Crystal & Space group & System & Method & Result & lab value \\
\hline
NbMo2Al & P4/mmm & - & DFT (PBEsol) & V/N 15.8 Å3/atom & - \\
Li2O & Fm-3m & at 9 GPa & GW (G0W0 from LDA) & computed bandgap 7.96 eV & Li2O (Fm-3m) at ambient pressure: band gap 8.0 eV \\